Computed values

With r²SCAN, we obtain for Ta-site Fe in A15 Ta3Au in Pm-3n, No. 223 (1 in 24) an a of 5.194 Å, an average bond length at the dopant site (14 nearest neighbors) of 2.994 Å and a relative change in volume per atom of -0.930 %.

With r²SCAN, we obtain for As-site Sb in RuAsTe in P-1, No. 2 (1 in 12) an a of 6.351 Å, a b of 6.419 Å, a unit-cell edge length c of 6.467 Å, an average bond length at the dopant site (4 nearest neighbors) of 2.607 Å and a relative change in volume per atom of 1.094 %.

With r²SCAN, we obtain for Ag2HgSnS3Se in Cm, No. 8 an a of 8.291 Å, a b of 8.167 Å and a unit-cell edge length c of 7.297 Å.

Calculations on Pd substituting for Ni (site 2 of 3) in CoNi5 in Cmmm (1 in 30) with GGA-PBEsol yield an a of 3.482 Å, a b of 10.46 Å, a unit-cell edge length c of 3.472 Å, an average bond length at the dopant site (12 nearest neighbors) of 2.509 Å and a relative change in volume per atom of 1.300 %.

Calculations on RbScS2 in R-3m, No. 166 with HSE yield an a of 3.850 Å, a unit-cell edge length c of 22.72 Å, a ρ_calc of 3.322 g/cc, an average nearest-neighbor distance of 2.783 Å and a minimum distance between any two atoms of 2.619 Å. Experiment gives it a = 3.83, c = 22.656 Å (293 K, diffraction).

Calculations on Pb5SSe2Te2 in Immm, No. 71 with HSE yield an a of 4.427 Å, a b of 6.299 Å, a unit-cell edge length c of 22.18 Å, a ρ_calc of 7.954 g/cc, an average nearest-neighbor distance of 3.077 Å and a minimum distance between any two atoms of 3.032 Å.

With r²SCAN, we obtain for Ga-site Hg in Zr2Pt2GaAl in P-6m2, No. 187 (1 in 6) an a of 4.484 Å, a unit-cell edge length c of 5.999 Å, an average bond length at the dopant site (3 nearest neighbors) of 2.711 Å and a relative change in volume per atom of 0.823 %.

With r²SCAN, we obtain for Zn-site Al in Ti5ZnGa2 in C2/m, No. 12 (1 in 4) an a of 5.662 Å, a b of 5.662 Å, a unit-cell edge length c of 8.407 Å, an average bond length at the dopant site (12 nearest neighbors) of 2.842 Å and a relative change in volume per atom of 0.420 %.

Calculations on MgZrGa2 in P4/mmm, No. 123 with r²SCAN yield an a of 4.224 Å and a unit-cell edge length c of 3.996 Å.

With GGA-PBEsol, we obtain for As-site C in strontium arsenide (Sr3As2) in P-3m1, No. 164 (1 in 12) an a of 5.147 Å, a unit-cell edge length c of 6.818 Å, an average bond length at the dopant site (8 nearest neighbors) of 3.196 Å and a relative change in volume per atom of -1.381 %.

Calculations on Mg2HfZrSb4 in P2/m with r²SCAN yield an a of 7.136 Å, a b of 4.119 Å, a unit-cell edge length c of 7.375 Å, a ρ_calc of 6.517 g/cc, an average nearest-neighbor distance of 2.935 Å and an average bond length from Mg to its 6 closest atoms of 2.968 Å.

With GGA-PBEsol, we obtain for Mn-site Ti (14-fold site) in Mn3Au4 in I4/mmm, No. 139 (1 in 15) (remark: not the ground state) an a of 3.318 Å, a unit-cell edge length c of 20.02 Å, an average bond length at the dopant site (14 nearest neighbors) of 2.937 Å and a relative change in volume per atom of 0.519 %.